LaNbO4 (I41/a), +3% uniaxial strain along [001]
functional: HISS+SOC
calculated band gap Eg: 6.58 eV
expt.: unstrained LaNbO4 (monoclinic fergusonite, C2/c): band gap = 4.35 eV (powder, UV-vis diffuse reflectance)